Computed values

* MgZn$_{2}$O$_{3}$ (space group P2$_{1}$, #4), neutral missing O atom (next to 3 Mg and 1 Zn), calculated in a cell of 24 atoms: DFT (PBE) theoretical widest gap near the Fermi level 1.093 eV, theoretical gap between filled and empty levels 1.093 eV [expt.: MgZn2O3 (alloy, P63mc): band gap = 3.99 eV (film, optical transmission)]
* SiGe (space group P63mc): DFT (PBEsol) lattice constant a 3.920 Å, lattice constant c 12.88 Å
* Bi$_{3}$AsSe$_{6}$ (space group Cm, #8), sheet, 2-layer slab: MACE-MPA-0+D3(BJ) (machine-learned potential) cleavage energy 0.35 J/m2
* Ni$_{2}$Cu$_{3}$Al$_{5}$ (space group Cm, #8): r2SCAN meta-GGA volume 13.2 Å³/atom
* CdI2-type ferrous iodide: rev-vdW-DF2 lattice constant a 3.962 Å, lattice constant c 6.708 Å, density 5.640 g/cm³, mean distance to the nearest neighbour 2.803 Å, mean spacing of the layers 6.708 Å [expt.: a = 4.05, c = 6.752 Å (trigonal layered CdI2-type, 300 K, powder X-ray diffraction), density = 5.31 g/cm³ (given as specific gravity)]
* zirconium titanate(100) surface (space group Pmn2$_{1}$, #31), 7.8 Å thick film: DFT (PBEsol) surface energy 0.49 J/m2
* In$_{2}$SeS (space group P3m1, #156), sheet, 4-layer slab: revPBE+D3(BJ) theoretical smallest direct gap 0.920 eV
* AlTaN$_{2}$O(010) surface (space group Cc, #9), 6.1 Å thick film: r2SCAN meta-GGA ionization potential 5.16 eV
* cadmium(II) oxide, (10-10) film, thickness ≈ 12 Å, Ni substituted for the outermost Cd: vdW-DF-C09 work function 5.12 eV
* In$_{2}$TeSe (space group R3m, #160), Zn replacing In (next to 1 In and 3 Te), 25% Zn-doped, at a (0001) biaxial strain of -4.5% (ordered structure's axes): PBE+D3(BJ) lattice constant a 3.995 Å, lattice constant c 24.98 Å, mean distance from the doped site to its 4 nearest neighbours 2.589 Å, change in volume per atom -4.778 %
* AlBNP (space group P3m1), Zn substituting for Al, 1 in 9: PBE+D3(BJ) largest spin moment on one atom 0.166 μB
* CsCl-type thallous iodide (space group Pm$\bar{3}$m, #221), neutral interstitial I, calculated in a cell of 32 atoms: B3LYP (remark: doubtful) net spin moment of the cell 1 μB, largest spin moment on one atom 0.235 μB
* ZnBi(001) surface (space group Pbca, #61), 4.2 Å thick film: DFT (PBE) ionization potential 4.10 eV
* InBNAs(11$\bar{2}$0) surface (space group R3m, #160), 3.5 Å thick film: DFT (PBE) ionization potential 5.07 eV
* InAl$_{2}$P$_{2}$As(11$\bar{2}$0) surface (space group P3m1, #156), 8.0 Å thick film: DFT (PBEsol) electron affinity 4.25 eV
* germanium monoselenide, Sb replacing Ge in a sheet, substituted fraction x = 1/16: MACE-MPA-0 (machine-learned potential) (remark: doubtful: it relaxed to a cell whose proportions differ from the given one's by over 8%) substitution energy 0.33 eV
* TaNbN (space group P31m): MACE-MPA-0 (machine-learned potential) formation energy -0.89 eV/atom
* WMo$_{2}$(10$\bar{1}$0) surface (space group P$\bar{3}$m1, #164), 11.5 Å thick film: MACE-MPA-0 (machine-learned potential) surface energy 3.12 J/m2
* aluminum antimonide, neutral Al on the Sb site, calculated in a cell of 32 atoms: PW91 net spin moment of the cell 0.011 μB, largest spin moment on one atom 0.003 μB
* germanium(IV) nitride (space group I$\bar{4}$3d, #220), neutral missing Ge atom, N-rich case, periodic cell with 28 atoms: MACE-MPA-0+D3(BJ) (machine-learned potential) formation energy 7.84 eV
* Mo2S3Se (space group C2/m): PBE+D3(BJ) lattice constant a 25.15 Å, lattice constant b 3.180 Å, lattice constant c 5.503 Å, density 5.667 g/cm³, mean distance to the nearest neighbour 2.419 Å, β of the conventional cell 102.2 °
* WZ indium(III) phosphide(11$\bar{2}$0) surface, 6.3 Å thick film: r2SCAN meta-GGA mean distance to the nearest neighbour 2.525 Å, distance between the film's outermost nuclei 4.560 Å, shortest distance between two atoms 2.496 Å
* Hf$_{2}$ZrTiN$_{4}$ (space group P2/m, #10), Sn replacing Ti, substituted fraction x = 1/4: DFT (PBE) substitution energy 6.25 eV
* VMoN$_{2}$ (space group P$\bar{3}$m1, #164): AM05 density of states within about 0.4 eV of the Fermi level 0.470 states/eV per atom
* TaFe$_{3}$ (space group Fm$\bar{3}$m, #225): EAM (force field) transverse speed of sound in a polycrystal 2.438 km/s, elastic Debye temperature 355.8 K
* Co$_{2}$GeSi (space group P2$_{1}$, #4): DFT (PBEsol) volume 11.3 Å³/atom
* In$_{3}$GaTe$_{4}$(100) surface (space group I$\bar{4}$2m, #121), 4.1 Å thick film: r2SCAN meta-GGA mean distance to the nearest neighbour 2.896 Å, distance between the film's outermost nuclei 2.875 Å, shortest distance between two atoms 2.669 Å
* ZnPtAs$_{2}$(11$\bar{2}$0) surface (space group R3m, #160), 6.0 Å thick film: DFT (PBEsol) work function 4.89 eV
* Co$_{2}$NiRhAg$_{4}$Cu$_{8}$ (space group P4mm, #99): PET-OMat-S (machine-learned potential) shear modulus (Hill average) 40.08 GPa, Young's modulus (Hill average) 109.3 GPa, highest zone-centre vibration of the computed cell 228.5 cm⁻¹, energy of mixing from CoNiAg2Cu4 and CoRhAg2Cu4 in the P4/nmm structure 1.396 meV/atom
* Cd3HgTe4 (space group P-43m): Stillinger-Weber (force field) elastic Debye temperature 174.5 K
* stannite CCoTS, Cr replacing Co, substituted fraction x = 1/4: WC net spin moment of the cell 1 μB, largest spin moment on one atom 3.487 μB
* SnGeSeTe (space group R3m), neutral Sn-on-Ge antisite, 28-atom cell: RPBE theoretical widest gap near the Fermi level 0.203 eV, theoretical gap between filled and empty levels 0.203 eV